Simulation summary

Formula	Symmetry	System	Theory	Remark	Result	experiment
rhombohedral Sr₄La₃Te₄Cl₆	No. 166	-	r²SCAN	-	heat of formation -2.37 eV atom⁻¹	-
bcc V	-	-	GGA-PBE	-	net magnetization 0.00 μ_B/atom	-
orthorhombic Rb₂O	No. 62	-	r²SCAN	-	heat of formation -1.04 eV atom⁻¹	Rb2O (Fm-3m): formation enthalpy -339 kJ/mol (298 K)
tyrrellite (CuCo₂Se₄)	-	-	r2SCAN+rVV10	-	net magnetization 0.00 μ_B/atom	-
trigonal SbAs₂	No. 164	-	r²SCAN	metallic, and in good metals electrons carry most of the heat	average sound velocity v_m 1.86 km/s; fastest elastic wave speed in any crystal direction 4.58 km/s; minimum acoustic velocity v_min over all propagation directions 1.12 km/s; polycrystalline acoustic impedance 18.7 MRayl; Cahill minimum thermal conductivity κ_min at room temperature 0.43 W/(m K)	-
tetragonal Cs₂LiVF₆	No. 139	-	r2SCAN+rVV10	-	calculated band gap 1.10 eV	-
GdOs3B2	P6/mmm	-	r²SCAN	-	shear modulus 128 GPa; Young's modulus of elasticity 331 GPa	-
LiPdRhF6	P-31c	-	GGA-PBE	-	net magnetization 0.00 μ_B/atom	-
orthorhombic UBC	No. 62	compare: structure	PBEsol against the same structure	-	relative energy ΔE_PBEsol referenced to the lower-energy structure reported for the trial 21 meV atom⁻¹	-
cubic FePd₃H	No. 221	-	r²SCAN	-	net magnetization 0.00 μ_B/atom	-
FeIrO4	P21/c	-	r2SCAN+U	-	theoretical density 8.16 g/cc; density of states at the Fermi energy 0.237 per eV per atom	-
trigonal EuBPO₅	No. 152	-	r²SCAN	the magnetic order is undecided	maximum local magnetic moment 6.77 Bohr magnetons; μ_0M_s 0.88 T; energy gain of the FM state over the most stable alternative spin configuration 1 meV per magnetic atom	-
Mn2O2(SeO4)	C2	-	r²SCAN	-	net magnetization 0.00 μ_B/atom	-
orthorhombic Re₃B	No. 63	-	r²SCAN	-	average volume per atom 12.3 Å3/atom	volume 12.21 Å³/atom (diffraction)
MgAuCd	P-62m	-	r²SCAN	-	incompressibility 76 GPa	-
cubic AgIn₅S₈	No. 216	-	DD-r2SCANH with spin-orbit coupling	-	smallest vertical gap relative to the band gap E_g, both from DD-r2SCANH 0.05 eV	-
TiAuSn	F-43m	-	GGA-PBE	-	maximum local magnetic moment 0.71 Bohr magnetons; μ_0M_s 0.15 T; absolute DOS spin polarization at E_F 86 %; energy gain of the FM state over the most stable alternative spin configuration 2 meV per magnetic atom	-
hexagonal La₃ZrSb₅	No. 193	-	GGA-PBE	-	heat of formation -1.07 eV atom⁻¹	-
orthorhombic NaVO₃	No. 62	-	GGA-PBE	-	calculated band gap 2.90 eV	NaVO3 (C2/c): band gap 3.1 eV (powder, 295 K, diffuse reflectance)
TlOF	Pca21	-	HSE	-	calculated band gap 0.61 eV	-
monoclinic Cs₆PtSeI₂	No. 11	-	HSE	-	calculated minimum direct energy gap 2.67 eV	-
hexagonal LuAuSi	No. 187	-	r²SCAN	-	shear modulus 45 GPa; Young's modulus of elasticity 116 GPa	-
monoclinic LiFe₂F₆	No. 5	-	r2SCAN+U	-	net magnetization 0.78 μ_B/atom	-
brannerite-type CdV2O6	C2/m	-	r2SCAN+U	-	average volume per atom 11.9 Å3/atom	volume 12.01 Å³/atom (diffraction)
orthorhombic VFeP	No. 62	no spin	r²SCAN	-	shear modulus 147 GPa; Young's modulus of elasticity 371 GPa	-
orthorhombic K₅AuO₂I₂	No. 55	-	r2SCAN+rVV10	-	theoretical density 4.15 g/cc; energy relative to competing phases -54 meV atom⁻¹; crystal binding energy relative to isolated atoms 3.12 eV atom⁻¹	-
CeNi2B2N	I4/mmm	-	r²SCAN	-	maximum local magnetic moment 0.40 Bohr magnetons; μ_0M_s 0.07 T; absolute DOS spin polarization at E_F 9 %; energy gain of the FM state over the most stable alternative spin configuration 9 meV per magnetic atom	-
rhombohedral Pa₂Mo₂O₁₁	No. 166	-	r²SCAN	-	net magnetization 0.00 μ_B/atom	-
monoclinic LiLuI₄	No. 13	-	r2SCAN+rVV10	-	heat of formation -1.45 eV atom⁻¹	-
orthorhombic RhVO₄	No. 63	-	HSE	-	calculated minimum direct energy gap 0.49 eV	-
hexagonal Y₂BeB₃	No. 191	-	r²SCAN	-	theoretical density 4.60 g/cc; energy relative to competing phases 60 meV atom⁻¹; crystal binding energy relative to isolated atoms 5.55 eV atom⁻¹; density of states at the Fermi energy 0.28 per eV per atom	-
tetragonal TaSiAs	No. 129	-	GGA-PBE	-	calculated band gap 0.00 eV	-